Computed values

Calculations on CuPd₂Fe (P4/mmm, tetragonal) (+0.75% [001] uniaxial strain) with HSE06 hybrid DFT (remark: doubtful: the cells may be in different spin or electronic states, so their differences needn't come from the stated change) yield a density of states N(E) averaged over approximately EF ± 0.2 eV of 0.272 states/eV per atom, a spin polarisation in the vicinity of the Fermi level of -24.93 %, a max. atomic spin moment ms of 3.551 μB and a σ_uniaxial (tensile > 0) of 0.213 GPa.

Calculations on SnP₃ (Pmm2, orthorhombic) (using the SnAs₃ cell parameters) with PBEsol+D3(BJ) yield a density of states N(E) averaged over approximately EF ± 0.2 eV of 0.375 states/eV per atom.

Calculations on Al₄Zn₃Ba (P4/mmm, tetragonal) with DFT (PBEsol) yield a room-temperature resistivity of 12.6 μΩ cm.

Calculations on B2 CoGa (Pm-3m) (+3% biaxial strain in the (111) plane, other dimensions held) with MACE-MPA-0 (machine-learned potential) yield a lowest zone-center optical phonon frequency (negative if imaginary) of 162.3 cm⁻¹.

With DFT (PBEsol), we obtain for Sc₄Ba₃O₉ (R3̄m, rhombohedral) (using the Ba₃Lu₄O₉ cell parameters) (remark: without LO-TO splitting) a top zone-centre optical mode of 612 cm⁻¹.

With DFT (PBEsol), we obtain for Al₂Ga₂In₃As₇ (R3m, rhombohedral) (remark: doubtful: the gap is so narrow that the bands may be crossed or inverted) a computed direct gap Eg,dir of 0.128 eV.

With DFT (PBEsol), we obtain for NaK₂Br₃ (Immm, orthorhombic) a formation energy of -1.78 eV/atom.

Calculations on La₂O₃ (Pnma, orthorhombic) with r2SCAN meta-GGA (remark: without LO-TO splitting) yield a top zone-centre optical mode of 534 cm⁻¹. In the lab, La2O3 (P-3m1) shows a highest zone-centre phonon of 408 cm⁻¹ (single crystal, Raman spectroscopy).

With r2SCAN meta-GGA, we obtain for In₂CuPd₃ (P4/mmm, tetragonal) an atomic volume of 16.0 A^3/atom.

With DFT-LDA, we obtain for RhIr₂Ta₃Zr₆ (Cmmm, orthorhombic) (under biaxial strain of +2.25% in the (100) plane, other dimensions fixed) a density of states N(E) averaged over approximately EF ± 0.4 eV of 0.941 states/eV per atom.

Calculations on NbBiO₄ (Pbcn, orthorhombic) with r2SCAN meta-GGA yield an atomic volume of 14.2 A^3/atom. Measurements on NbBiO4 (P-1) find a volume of 13.55 Å³/atom (diffraction).

With DFT (PBEsol), we obtain for Al₂CuNiPt₂Ti₂ (P4̄m2, tetragonal) (at 5 GPa) a lowest zone-center optical phonon frequency (negative if imaginary) of 24.97 cm⁻¹.

Calculations on Hf₂CaSrN₄ (P4mm, tetragonal) with r2SCAN meta-GGA (remark: without LO-TO splitting) yield a top zone-centre optical mode of 755 cm⁻¹.

Calculations on Ag₂Zr₈InMg (I4/mmm, tetragonal) (using the MgInZr₈Cu₂ cell parameters) with HISS yield a density of states N(E) averaged over approximately EF ± 0.4 eV of 0.481 states/eV per atom.

Calculations on Nb₃Ta₂Zr (P4/mmm, tetragonal) with r2SCAN meta-GGA (remark: doubtful) yield a phonon contribution to the basal-plane electrical resistivity at room temperature of 41.63 μΩ cm, a phonon-limited resistivity along the c axis at room temperature of 83.85 μΩ cm, an e-ph coupling constant of 1.849 and a mean free path of electrons at room temperature of 1.316 nm.

Calculations on Ca₃BaSe₄ (Cmmm, orthorhombic) with r2SCAN meta-GGA yield a static εr of 12.7.

With TASK, we obtain for Rb₂Sb₂SSe₃ (P1, triclinic) an electron effective mass m* of 0.65 m₀.

Calculations on ZnCu₂Br₄ (P4̄2m, tetragonal) with AM05 yield a computed direct gap Eg,dir of 1.456 eV.

With DD-r²SCANH, we obtain for RbCsF₂ (P4/mmm, tetragonal) a computed direct gap Eg,dir of 10.94 eV.

Calculations on CdP₂ (Pna2₁, orthorhombic) (-1.5% [010] uniaxial strain) with r2SCAN meta-GGA yield an atomic volume of 23.3 A^3/atom. In experiments on unstrained CdP2 (Pna21), the volume is 23.07 Å³/atom (diffraction).

With HSE06 hybrid DFT, we obtain for CaBaSbF (P4/nmm, tetragonal) (remark: without LO-TO splitting) a top zone-centre optical mode of 236 cm⁻¹.

With HSE06 hybrid DFT, we obtain for AlIn₄Sb₅ (I4̄m2, tetragonal) a computed direct gap Eg,dir of 0.635 eV.

Calculations on Fr6O2IBr (P-6m2) with r²SCAN+D3(BJ)-ATM (remark: doubtful: it includes the strain energy of another functional's geometry) yield a ΔE_mix vs. P63/mmc Fr₃OI and P63/mmc Fr₃OBr of 2.229 meV per atom.

With CAM-B3LYP, we obtain for Pb3TeO4I2 (Amm2) a computed direct gap Eg,dir of 5.671 eV.

Calculations on CuNb (P4/mmm, tetragonal) with DFT (PBEsol) yield a formation energy of 0.07 eV/atom.

Calculations on Zn5S4Te (I-4) with DFT (PBEsol) yield a direction-averaged hole mass mh (harmonic mean) of 0.347 m₀, an arithmetic mean of the Voigt and Reuss shear moduli of 32.03 GPa, a modulus of elasticity (Hill average) of 83.58 GPa, a single-crystal elastic constant C11 of 106.8 GPa, a single-crystal elastic constant C12 of 49.15 GPa and a single-crystal elastic constant C13 of 57.98 GPa.

Calculations on BaScLiSSe2 (Cmcm) (+2% biaxial strain in the (100) plane, other dimensions held) with r²SCAN+D3(BJ)-ATM yield an E_strain of 7.312 meV per atom and a mean in-plane stress σ∥ (positive = tensile) of 2.411 GPa.

With TASK, we obtain for α-Ti₂O₃ a density of states N(E) averaged over approximately EF ± 0.4 eV of 0.485 states/eV per atom.

Calculations on GaIn₄P₄Sb (Imm2, orthorhombic) with r²SCAN+SOC yield an atomic volume of 26.2 A^3/atom.

With DFT (PBEsol), we obtain for BaPbS2 (R-3m) an atomic volume of 28.7 A^3/atom.

With DFT (PBEsol), we obtain for ZrTaSi (Imma) a density of states N(E) averaged over approximately EF ± 0.2 eV of 0.704 states/eV per atom, an arithmetic mean of the Voigt and Reuss shear moduli of 86.87 GPa, a modulus of elasticity (Hill average) of 222.1 GPa, a ħω_p (directional average) of 4.111 eV, a direction-averaged ρλ of 12.76 10⁻¹⁶ Ω m² and a polycrystalline Poisson's ratio ν (Hill average) of 0.278.

With OFR2, we obtain for InCu₆Mg (P6̄m2, hexagonal) an atomic volume of 13.2 A^3/atom.